DFT results

Na3SrTaO5 in P-1
functional: DFT-HSE06
calculated E_g: 5.7 eV

AgPb2Nb3O10 in Cm
functional: HSEsol
calculated E_g: 1.7 eV

boron nitride (BN) in Fmm2
functional: DFT-HSE06
calculated E_g: 4.8 eV
experimental value: BN (hexagonal, P63/mmc): band gap = 6.5 eV (approximate)

ZnAlPSe in R3m
functional: DFT-HSE06
calculated E_g: 2.5 eV

Cu2Ti5O11 in P-1
functional: r2SCAN+U
calculated E_g: 1.4 eV

Ca2LaMg2Ge2O8(AsO4) in I4_1/acd
functional: DFT-HSE06
calculated E_g: 5.0 eV

Be26GeS27 in F-43m
functional: DFT-HSE06
calculated E_g: 1.4 eV

NaCuS in P2_13
functional: DFT-PBEsol
calculated E_g: 0.8 eV

AcTh2NbO8 in I-42m
functional: DFT-HSE06
calculated E_g: 5.2 eV

Mg3Se2S in Immm
functional: DFT-HSE06
calculated E_g: 2.9 eV

NaZn2AlTe4 in I-4
functional: DFT-r2SCAN
calculated E_g: 1.6 eV

Na2Ta2WS6 in Cmc2_1
functional: DFT-HSE06
calculated E_g: 1.5 eV

ordered CuSe0.5S0.5 in I-42d
functional: DFT-PBEsol
calculated E_g: 0.0 eV

CaSnN2 in R-3m, start: r²SCAN
functional: GW (G₀W₀@r2SCAN)
calculated E_g: 3.0 eV
experimental value: band gap = 2.3 eV (UV-vis diffuse reflectance)

AgInSnSe2S2 in Imma
functional: DD-r2SCANH with spin-orbit coupling
calculated E_g: 1.2 eV

RbSiF5 in P212121
functional: r2SCAN+rVV10
calculated E_g: 8.4 eV

Ca2WTeO8 in Pnc2
functional: DD-RSH-CAM with spin-orbit coupling
calculated E_g: 6.3 eV

Y4CoAu3Pb4 in P-43m
functional: DFT-PBEsol
calculated E_g: 0.0 eV

WMo2Se6 in Cmcm
functional: DFT-HSE06
calculated E_g: 1.6 eV

ScIn3S6 in R3
functional: DFT-r2SCAN
calculated E_g: 1.9 eV

BiO(IO3) in Pca21
functional: r2SCAN+D4
calculated E_g: 2.9 eV
experimental value: optical gap = 3.13 eV (orthorhombic, powder, 298 K, indirect, UV-vis diffuse reflectance)

alpha-hexaboron monoxide
functional: DFT-HSE06
calculated E_g: 2.8 eV

BiMgTaO6 in P4_2nm
functional: DFT-HSE06
calculated E_g: 2.7 eV

ordered In1.5Al0.5S3 in R3
functional: an optimally tuned hybrid with spin-orbit coupling
calculated E_g: 2.0 eV